Computed values

* Fe₃PtNi₄ in R3̄m, (0001) plane strained biaxially by +1.5%: EAM (force field) E_strain 5.179 meV atom⁻¹, avg. in-plane stress (+ = tension) 4.701 GPa
* SrCaTi₂O₆ in I4̄2m, at 12 GPa: DFT (PBEsol) cell volume per atom 10.8 A^3/atom
* Hf₂Co₃Pt₃B₂ in P4mm, in the unit cell of Hf₂Rh₃Pt₃B₂: DFT (PBE) (remark: doubtful) average DOS within approximately ±0.2 eV of the Fermi level 0.471 states/eV per atom, spin polarisation in the vicinity of the Fermi level -25.51 %, largest local magnetic moment (spin contribution) 0.388 μ_B
* Lu₂MnGeTe₅ in P3m1: DFT (PBEsol) net magnetic moment μ 0.56 μB per atom
* Ti2TaNbCo8 in R3m, at 7.5 GPa: r2SCAN meta-GGA cell volume per atom 11.9 A^3/atom
* protoenstatite (MgSiO₃), (010) plane strained biaxially by -3%: MACE-MPA-0 (machine-learned potential) E_strain 14.39 meV atom⁻¹, avg. in-plane stress (+ = tension) -7.103 GPa
* KAlMo₂O₈ in P3̄m1, at 1.5 GPa: DFT (PBEsol) static dielectric constant κ 6.7
* Mg₆Se₅Te in P3m1: DFT (PBE) elastic tensor component C13 29.72 GPa, elastic tensor component C33 65.44 GPa, elastic tensor component C44 13.54 GPa, Poisson's ratio (Hill) 0.343, longitudinal acoustic velocity (polycrystalline average) 4.354 km/s, transverse acoustic velocity vT in polycrystalline form 2.131 km/s
* hcp Re in P63/mmc, at 10 GPa: r2SCAN meta-GGA cell volume per atom 14.4 A^3/atom [lab value: Re (P63/mmc) at ambient pressure: volume = 14.71 Å³/atom (diffraction)]
* YGa₂AlN₄ in Pm: PET-OMAD-S (machine-learned potential) G_Hill 61.48 GPa, Hill-averaged Young's modulus 163.0 GPa
* Sr₂ZrTiO₆ in P4/mcc, (001) plane strained biaxially by +3%: rigid-ion Morse (force field) (remark: doubtful) E_strain 20.98 meV atom⁻¹, avg. in-plane stress (+ = tension) 8.335 GPa
* LuYCo₄ in F4̄3m, -1% uniaxial strain parallel to [110]: PET-OMat-S (machine-learned potential) cell volume per atom 14.9 A^3/atom